Computed values

Al2GaNb3N8 (space group Pm); SevenNet-l3i5 (machine-learned potential); bulk modulus 106 GPa
Sb<sub>8</sub>Se<sub>3</sub>S<sub>9</sub> (space group #6); PBE+D3(BJ); density 5.161 g/cm³; mean distance to the nearest neighbour 2.567 Å; lattice constant a 10.97 Å; lattice constant b 3.875 Å; lattice constant c 11.35 Å; β of the conventional cell 90.25 °
4H-stannic sulfide, ultrathin sheet, number of layers: 3; PBE+D3(BJ); cleavage energy 0.33 J/m2
Li2GaPTe (space group P4/mmm), (110) surface, 10.1 Å film; DFT (PBE); work function 4.45 eV
red copper oxide (space group #224), (111) slab, t<sub>film</sub> = 7.5 Å; HSE06 hybrid DFT; calculated smallest direct gap 1.915 eV; vs experiment: bulk Cu2O (cuprite, Pn-3m): band gap = 2.1 eV
copper, (001) slab, t<sub>film</sub> = 3.6 Å; BLYP; density of states within about 0.2 eV of the Fermi level 0.319 states/eV per atom
WMoSe<sub>2</sub>Te<sub>2</sub> (space group #187), vanadium on the tungsten site, substituted fraction x = 1/4; DFT-LDA; calculated widest gap near the Fermi level 0.408 eV; calculated gap between filled and empty levels 0.000 eV
hafnium molybdenum nitride (HfMoN<sub>2</sub>) (space group #187); DFT-LDA; volume 10.3 Å³/atom
gallium aluminum arsenide (GaAl<sub>2</sub>As<sub>3</sub>) (space group #44), (100) slab, t<sub>film</sub> = 12.1 Å; HSE06@PBE; calculated band gap 1.70 eV
magnesium zinc oxide (Mg<sub>5</sub>ZnO<sub>6</sub>) (space group #12), N<sub>O</sub> (next to 5 Mg and 1 Zn), x_N = 8.33%; PBE+D3; calculated widest gap near the Fermi level 2.581 eV; calculated gap between filled and empty levels 0.000 eV
W2MoSi6, (100) film, about 12 Å thick ({112} on the underlying tetragonal axes); SCAN; work function 4.82 eV
trigonal Pb3SSeTe (space group P3m1); PET-OMAD-S (machine-learned potential); volume 29.1 Å³/atom
B<sub>3</sub>PN<sub>2</sub>, ultrathin sheet; DFT (PBE) (remark: doubtful: the cell and its end members may not have kept one structure); energy of mixing from BN and BP as such sheets 266.7 meV/atom
MnP-type nickel monogermanide, (010) slab, t<sub>film</sub> = 6.9 Å; DFT (PBEsol); mean distance to the nearest neighbour 2.321 Å; distance between the film's outermost nuclei 5.227 Å; shortest distance between two atoms 2.308 Å
barium strontium fluoride (BaSrF<sub>4</sub>) (space group #129), (100) slab, t<sub>film</sub> = 8.4 Å; r2SCAN meta-GGA; electron affinity 0.48 eV
AlGa3N4 (space group Cm), (010) surface, 7.9 Å film; DFT-LDA; ionization energy 6.01 eV
iridium platinum silicide (IrPtSi<sub>2</sub>) (space group #26), (010) slab, t<sub>film</sub> = 12.0 Å; DFT (PBEsol); work function 4.74 eV
PbSnSTe (space group #160), (11-20) slab, t<sub>film</sub> = 8.8 Å; DFT (PBE); calculated smallest direct gap 1.096 eV
Bi<sub>2</sub>Sb<sub>4</sub>Se<sub>3</sub>Te<sub>6</sub>, ultrathin sheet; DFT (PBE); calculated widest gap near the Fermi level 0.677 eV; calculated gap between filled and empty levels 0.677 eV
LaYO2I2 (space group Imma), sheet, 1 layer; optB88-vdW (remark: doubtful: it includes the strain energy of another functional's geometry); formation energy -3.16 eV/atom
Mn3Pt (space group P63/mmc); DFT (PBE) (remark: doubtful: it includes the strain energy of another functional's geometry); formation energy -0.16 eV/atom
chromium molybdenum nitride (CrMoN<sub>2</sub>) (space group #156), C<sub>N</sub> (site 1 of 4), x_C = 6.25%; DFT (PBE) (remark: doubtful); lattice constant a 2.789 Å; lattice constant c 10.86 Å; mean distance from the doped site to its 6 nearest neighbours 2.039 Å; change in volume per atom 0.129 %
Hg3S2Te (space group P3m1), (11-20) surface, 8.5 Å film; DFT-LDA; calculated band gap 0.59 eV
(11-20) trigonal Cd2AsBr surface (space group P3m1), 6.7 Å film; PET-OMat-S (machine-learned potential); surface energy 0.15 J/m2
indium gallium aluminum phosphide (In<sub>3</sub>GaAl<sub>2</sub>P<sub>6</sub>) (space group #1); DFT (PBE); volume 23.5 Å³/atom
manganese cobalt phosphide (MnCoP) (space group #62); DFT (PBEsol); lattice constant a 5.771 Å; lattice constant b 3.412 Å; lattice constant c 6.592 Å; density 7.411 g/cm³; mean distance to the nearest neighbour 2.228 Å; shortest distance between two atoms 2.157 Å; vs experiment: a = 5.96, b = 3.49, c = 6.717 Å (diffraction, on the paper's own axes)
CdHg<sub>3</sub>I<sub>2</sub>Br<sub>6</sub> (space group #25); DFT-LDA; volume 32.5 Å³/atom
Ru<sub>4</sub>GeSi<sub>3</sub> (space group #146); MACE-MPA-0 (machine-learned potential); formation energy -0.56 eV/atom
intermetallic Au<sub>3</sub>Cd<sub>2</sub> (space group #12), (001) slab, t<sub>film</sub> = 9.5 Å; PBEsol+D3(BJ) (remark: doubtful: it includes the strain energy of another functional's geometry); surface energy 1.68 J/m2
sodium magnesium arsenide (NaMgAs) (space group #129), (001) slab, t<sub>film</sub> = 14.4 Å; DFT (PBEsol); electron affinity 2.06 eV
BiSbSeTe<sub>2</sub> (space group #160), ultrathin sheet, number of layers: 2; PBE+D3(BJ) (remark: doubtful); electron affinity 4.41 eV
tantalum niobium nitride (TaNbN<sub>2</sub>) (space group #164), neutral V<sub>Nb</sub>, supercell size: 32 atoms, reference: pure elements; PET-OMat-S (machine-learned potential); formation energy 1.21 eV